Simulation summary

Formula	Symmetry	System	Theory	Remark	Mean electron mass [electron masses]	experimental value
HfZr3Se8	P-4m2	-	r2SCAN+D3(BJ)	-	0.54	-
GeO8SiSn2	No. 47	under biaxial strain of +1% in the (001) plane	PBEsol	-	0.21	-
F6MgPb2	No. 164	-	PBE	-	0.76	-
Al2GaInN4	No. 111	sheared by +6.75% between the [110] and [001] axes	r2SCAN+D3(BJ)	-	0.22	-
YScAl2N4	Pmm2	-4.5% uniaxial strain along [100], other dimensions held	LDA	-	0.31	-
Ruddlesden-Popper Sr2ZrO4	I4/mmm	-	LDA	doubtful	0.50	-
O5Ta2	No. 25	sheared by +0.75% between the [001] and [100] axes	PBE	-	0.57	-
Mo4S6SeTe	No. 6	pressurized to 2 GPa	GFN1-xTB (tight binding)	doubtful: it relaxed to a cell whose proportions differ from the given one's by over 8%	0.89	-
AlGa2LuO6	No. 8	-	PBE	-	0.33	-
AlGaO3	No. 161	-	PBE	-	0.32	-
Cd3Mg2SeTe4	No. 8	uniaxial [010] strain of -1.5%	PBE	-	0.11	-
cuprite Cu2O	-	under biaxial strain of -1.2% in the (001) plane	LDA	-	0.96	unstrained Cu2O (cuprite, Pn-3m): electron mass = 0.985 m_e (time-resolved cyclotron resonance)
Mg3SSeTe	No. 156	uniaxial [11-20] strain of -0.5%	r2SCAN+rVV10	-	0.23	-
AlGaP2	No. 156	-	r²SCAN	-	0.29	-
GeTi2O6	C222	-	PBEsol	doubtful	1.54	-
Mg2Br3Cl	-	sheet	rev-vdW-DF2	-	0.36	-
BaCaO6Zr2	No. 44	-	RPBE	-	1.02	-
AsI3	R-3	-	r2SCAN+D3(BJ)	-	0.69	-
O4SiTi	No. 216	-	PW91	-	3.57	-
CdMgSSe	No. 156	uniaxial [1-100] strain of +1.5%	PBE	-	0.16	-
O6Pb2SnTi	No. 25	sheared by +2.25% between the [100] and [010] axes	r²SCAN	-	0.79	-
LaRbS2	No. 166	uniaxial [0001] strain of +0.8%	PBE	-	0.66	-
MgSSeZn	No. 156	cell parameters taken from CdZnSSe	PBEsol	-	0.16	-
SrHfO3	Imma	+3% biaxial strain in the (001) plane, other dimensions held	WC	-	0.56	-
GePb2Te3	No. 156	-	PBE	-	0.17	-
vacancy-ordered double perovskite Rb2TeCl6	Fm-3m	-3.6% biaxial strain in the (001) plane, other dimensions held	LDA	-	0.40	-
cubic BaO3Ti	No. 221	uniaxial ε_[110] = +1%, ε⊥ = 0	GLLB-SC	-	0.77	unstrained BaO3Ti (phase not stated): electron mass = 10 m_e (smallest effective mass, slightly oxygen-deficient)
SnGe4Te5	Cm	-	GLLB-SC	doubtful	0.23	-
CdSe2Te2Zn3	No. 6	under biaxial strain of +2.4% in the (001) plane	r²SCAN	-	0.10	-
C6Si5Sn	No. 146	-	PBE	-	0.39	-
Al2As6Ga3In	No. 5	sheared by +1.8% between the [001] and [010] axes	LDA	doubtful: the gap is so narrow that the bands may be inverted	0.02	-
GaO4TlZn	No. 160	uniaxial [11-20] strain of -1%	PBE	-	0.11	-